* LaAlO3 [P63/mmc]: DFT (PBEsol) softest optical mode frequency at q = 0 (negative if unstable) 63.56 cm^-1, ε∞ (isotropic average) 4.096, directionally averaged long-wavelength refractive index 2.024, ne − no -0.049; vs experimental value: LaAlO3 (R-3c): refractive index = 2 (at 1240 nm, spectroscopic ellipsometry); LaAlO3 (phase not stated): electronic permittivity = 4
* CoPd5 [Cmmm]: v2-sregTM magnetic moment 0.61 μB/atom
* Rb2HfF6 [Fm-3m]: PET-MAD-S 1.6 (machine-learned potential) atomic volume 18.5 A^3/atom; vs experimental value: Rb2HfF6 (P-3m1): volume = 17.43 Å³/atom (diffraction)
* Al6P3AsSb2 [P3m1], -0.5% axial strain in the [0001] direction: revTPSS strain energy Es 0.257 meV atom⁻¹, uniaxial stress σ (positive in tension) -0.664 GPa
* O (oxygen) [C2/m]: BEEF-vdW (remark: without LO-TO splitting) ω_max(Γ) 1547 cm^-1
* ordered W0.75Mo0.25SO [Pm]: HLE17 electron band mass 0.71 m0
* NiCuPb2 [P-3m1]: DFT-LDA (remark: without LO-TO splitting) ω_max(Γ) 214 cm^-1
* Sn2PbC [I-42d]: HSE06 hybrid DFT highest Gamma-point phonon wavenumber of the calculated cell 512.8 cm^-1
* Ti2MoPd [Fm-3m]: SCAN density of states within about 0.2 eV of the Fermi energy 0.390 states/eV per atom, ⟨vF⟩ 3.665 10⁵ m/s
* Ti6Si2C [P-62m]: HSE12s atomic volume 13.8 A^3/atom
* Ag2SiTe3 [P21/c]: r2SCAN meta-GGA electron band mass 0.49 m0
* NaNCO [R3m], P = 2.5 GPa: DFT (PBEsol) atomic volume 13.0 A^3/atom; vs experimental value: NaNCO (R3m) at ambient pressure: volume = 13.93 Å³/atom (diffraction)
* LaBiO2Se [P21/m]: r2SCAN meta-GGA atomic volume 21.2 A^3/atom
* Co3Pt6Ni2Pd [P-1]: DFT-LDA density of states within about 0.4 eV of the Fermi energy 1.326 states/eV per atom, spin polarisation of the electronic states near the Fermi level -54.39 %, maximum local spin moment 1.876 μB
* Ga2InAsSb2 [Imm2], +4.5% axial strain in the [001] direction: PET-MAD-S 1.6 (machine-learned potential) (remark: without LO-TO splitting) ω_max(Γ) 228 cm^-1
* Ti3RhPt2 [P4/mmm]: WC density of states within about 0.2 eV of the Fermi energy 1.102 states/eV per atom
* Al4SeS3H4 [P1]: r2SCAN meta-GGA (remark: doubtful: it includes the strain energy of another functional's geometry) ΔHf -0.65 eV/atom
* RuPt3Ni2 [P3m1]: LAK (remark: doubtful: it includes the strain energy of another functional's geometry) ΔHf 0.01 eV/atom
* half-Heusler YPdSb [F-43m]: r²SCANh calculated bandgap 0.63 eV
* BaHOBr [P63mc]: DFT (PBEsol) softest optical mode frequency at q = 0 (negative if unstable) 19.47 cm^-1
* PtBiTe [Pmn21]: HSE06 hybrid DFT θD from elastic constants 188.3 K
* Pd2InSn [P4/mmm]: DFT (PBEsol) bulk elastic modulus 129 GPa
* ordered Hg0.25Zn0.75Te [Amm2]: r2SCAN meta-GGA (remark: without LO-TO splitting) ω_max(Γ) 175 cm^-1
* SrCaRuH6 [F-43m]: r2SCAN meta-GGA electron band mass 0.70 m0